First-principles data

crystal	symmetry	case	theory	remark	result	experiment
Mg2SrSb2	No. 164	-	DFT-PBE	-	mass density 4.093 g/cm³; nearest-neighbor distance averaged over all atoms 2.994 Å; lattice parameter along the a axis 4.750 Å; c-axis lattice parameter 7.885 Å; ⟨dNN⟩ (Sr site, 6-fold coordination) 3.407 Å	density = 4.2 g/cm³ (Al2CaSi2 type, X-ray density), a = 4.701, c = 7.822 Å (polycrystal, powder X-ray diffraction)
Ga2InN2As	No. 156	-	MACE-MPA-0 (machine-learned potential)	-	bulk modulus K 88 GPa	-
SbBP2	No. 156	-	revPBE	-	calculated VBM–CBM gap 0.00 eV	-
LaTeCl	No. 129	uniaxial strain ∥ [110]: -3.6%	PBEsol+D3	without LO-TO splitting	highest phonon wavenumber at q = 0 (without LO–TO splitting) 276 cm-1	-
Sn9Si3O16	C222	-	DFT-r2SCAN	-	maximum first-shell Si–neighbour separation r_max 1.874 Å	-
ordered Ge0.5Si0.5C	No. 156	keeping the SnSiC2 lattice	DFT-PBEsol	-	calculated VBM–CBM gap 1.38 eV	-
Ni2PtTiSi8	No. 65	-	PET-OMat-S (machine-learned potential)	-	volume 14.8 Å3/atom	-
VNbTi2N4	No. 12	+1.6% (100) biaxial strain, out-of-plane dimension fixed	DFT-r2SCAN	-	mean density of states in a window of roughly ±0.2 eV centred on EF 0.453 states/eV per atom; strain-induced change in total energy 9.649 meV atom⁻¹; average of the two in-plane principal stresses (tension taken as positive) 10.08 GPa	-
CaMg4Sc	R3m	-	DFT-PBEsol	-	E_form -0.01 eV atom⁻¹	-
NiSi2	Fm-3m	-2% uniaxial strain along [111]	DFT-PBE	-	volume 13.3 Å3/atom	unstrained NiSi2 (Fm-3m): volume = 13.17 Å³/atom (diffraction)
nickel orthotellurate (Ni3TeO6)	No. 146	-	DFT-PBEsol	not the ground state	lattice parameter along the a axis 5.088 Å; c-axis lattice parameter 13.67 Å; mass density 6.498 g/cm³; nearest-neighbor distance averaged over all atoms 1.981 Å	a = 5.106, c = 13.762 Å (295 K, X-ray powder diffraction)
Ta3VW2N6	Pmm2	+1.5% biaxial strain in the (001) plane	PET-OMAD-S (machine-learned potential)	-	strain-induced change in total energy 9.809 meV atom⁻¹; average of the two in-plane principal stresses (tension taken as positive) 10.29 GPa	-
rock-salt LiCl	Fm-3m	-	rSCAN	-	calculated minimum direct band gap 7.204 eV	band gap = 9.5 eV (approximate, exciton absorption not clearly separated, optical absorption)
molybdenum sulfide selenide (MoSeS)	No. 187	-	DFT (LDA)	-	calculated minimum direct band gap 1.433 eV	-
Ni3Pd2CoFe2	No. 12	(010) in-plane biaxial strain of +1.6%	rev-vdW-DF2	-	net magnetic moment μ 1.24 μ_B/atom	-
PtCu	C2	-	DFT (LDA)	doubtful: it includes the strain energy of another functional's geometry	E_form -0.08 eV atom⁻¹	-
ordered Mg0.5Zn0.5GeO3	No. 146	-	SevenNet-l3i5 (machine-learned potential)	-	volume 10.2 Å3/atom	-
Zn2ScKF8	No. 8	-	DFT-PBE	-	hole conductivity effective mass (directional harmonic mean) 5.942 mₑ	-
Cd3BeS3Se	R3m	-	DFT-PBEsol	-	C33 109.7 GPa; C44 20.34 GPa; VRH Poisson's ratio 0.343; polycrystalline longitudinal elastic wave velocity vl 4.469 km/s; vt (polycrystal) 2.183 km/s; elastic Debye temperature θD 258.9 K	-
Hf3Ca3Si2C2	No. 115	-	DFT-r2SCAN	-	calculated VBM–CBM gap 0.00 eV	-
ordered Cd0.5Zn0.5Se	No. 186	keeping the HgZnSe2 lattice	DFT-PBEsol	-	nearest-neighbor distance averaged over all atoms 2.505 Å; ⟨dNN⟩ (Cd site, 4-fold coordination) 2.616 Å	-
Ru2PbBaO6	No. 123	-	SevenNet-l3i5 (machine-learned potential)	-	volume 13.0 Å3/atom	-
AuLiSb	No. 216	uniaxial strain ∥ [110]: +3%	DFT-r2SCAN	-	electronic density of states at the Fermi level N(EF) 0.411 states/eV per atom; average Fermi velocity 8.125 10⁵ m/s; strain-induced change in total energy 1.874 meV atom⁻¹; uniaxial stress (+ tensile, − compressive) 1.112 GPa	-
Rb2Sn2O3	R-3m	-0.5% biaxial strain in the (0001) plane	HSE06@PBE	-	calculated VBM–CBM gap 1.87 eV	-
Al3PAs2	No. 119	ε = +2.25% along [100], all other strain components zero	DFT-PBEsol	-	strain-induced change in total energy 4.673 meV atom⁻¹; uniaxial stress (+ tensile, − compressive) 3.007 GPa	-
ordered Ge0.5Sn0.5O	No. 11	-	DFT-PBEsol	-	⟨dNN⟩ (Ge site, 4-fold coordination) 2.059 Å	-
TaHf	No. 123	keeping the NbTa lattice	SCAN	-	calculated VBM–CBM gap 0.00 eV	-
Hf2Zr3N5	R-3m	-0.5% uniaxial strain along [010]	DFT-r2SCAN	-	volume 11.8 Å3/atom	-
VMo2WTe8	No. 6	(001) in-plane biaxial strain of -1.2%	PBE+D3(BJ)	-	mean density of states in a window of roughly ±0.4 eV centred on EF 0.363 states/eV per atom; strain-induced change in total energy 3.475 meV atom⁻¹; average of the two in-plane principal stresses (tension taken as positive) -1.990 GPa	-
Sn2BiKO6	No. 38	P = 8 GPa	GW (G₀W₀@PBE)	-	calculated VBM–CBM gap 3.45 eV	-
silicon phosphide (SiP)	-	sheet	DFT-PBEsol	-	nearest-neighbor distance averaged over all atoms 2.264 Å; height difference Δz between the highest and lowest atoms 4.745 Å; lattice parameter along the a axis 3.500 Å; lattice constant b 20.31 Å; ⟨dNN⟩ (Si site, 4-fold coordination) 2.288 Å	-
ordered W0.25Mo0.75S2	No. 44	+3.6% [100]/[001] shear strain	PET-OMat-S+D3(BJ) (machine-learned potential)	-	strain-induced change in total energy 5.752 meV atom⁻¹; shear stress 2.933 GPa	-